Simulation summary

Within DFT-PBEsol, monoclinic GeSi₂N₄ (P2₁/m) (under biaxial strain of -0.5% in the (010) plane) is found to have a V/N of 11.0 A^3/atom.
Within DFT-PBEsol, trigonal ordered Ga₀.₇₅Al₀.₂₅P₀.₈₇₅As₀.₁₂₅ (P3m1) (under biaxial strain of +1.5% in the (0001) plane) is found to have a V/N of 21.0 A^3/atom.
Within DFT (r2SCAN), Ce3HfO8 (C2/m) is found to have a V/N of 12.7 A^3/atom.
Within DFT-PBE, Rh (Fm-3m) is found to have a V/N of 14.0 A^3/atom. In the lab, it shows a volume of 13.75 Å³/atom (diffraction).
orthorhombic TiRu₃Al₆ (Amm2) (under biaxial strain of -1% in the (010) plane) was studied in DFT (r2SCAN), where its V/N equals 13.9 A^3/atom.
tetragonal AgBiO₂ (P4mm) (under 1.5 GPa) was studied in DFT-PBE, where its V/N equals 15.9 A^3/atom.
orthorhombic PtNi₅ (Pmmm) was studied in EAM (force field), where its V/N equals 11.3 A^3/atom.
orthorhombic ordered W₀.₅Mo₀.₅O₃ (Imma) (under biaxial strain of +1.5% in the (001) plane) was studied in DFT-PBEsol, where its V/N equals 14.2 A^3/atom.
monoclinic TiMo₂SnS₈ (C2/m) ([100] axis strained uniaxially by +0.75%) was studied in GFN1-xTB (tight binding) (remark: doubtful: it relaxed to a cell whose proportions differ from the given one's by over 8%), where its V/N equals 19.5 A^3/atom.
Within vdW-DF2, monoclinic Ti₃VB₄ (Pm) (under biaxial strain of +1% in the (001) plane) is found to have a V/N of 10.9 A^3/atom.
tetragonal KMgSb (P4/nmm) was studied in r2SCAN+D4, where its V/N equals 31.6 A^3/atom. In the lab, it shows a volume of 31.65 Å³/atom (diffraction).
Within EAM (force field), hexagonal NiCuAl₆ (P-6m2) (under 12 GPa) is found to have a V/N of 14.0 A^3/atom.
hexagonal CrVS₄ (P-6m2) (under biaxial strain of -1.5% in the (0001) plane) was studied in PBE+D3(BJ), where its V/N equals 15.6 A^3/atom.
cubic CsPbBr₃ (under biaxial strain of -2% in the (111) plane) was studied in PET-OMat-S (machine-learned potential), where its V/N equals 42.7 A^3/atom. Experimentally, unstrained CsPbBr3 (Pm-3m) has a volume of 40.45 Å³/atom (diffraction).
tetragonal ordered Zr₀.₅Ti₀.₅Se₂ (I-4m2) was studied in DFT-PBE, where its V/N equals 25.4 A^3/atom. In experiments on Zr0.5Ti0.5Se2 (P2/m), the volume is 23.13 Å³/atom (diffraction).
Within DFT-PBE, trigonal ordered Hg₀.₂₅Zn₀.₇₅S (P3m1) is found to have a V/N of 21.7 A^3/atom.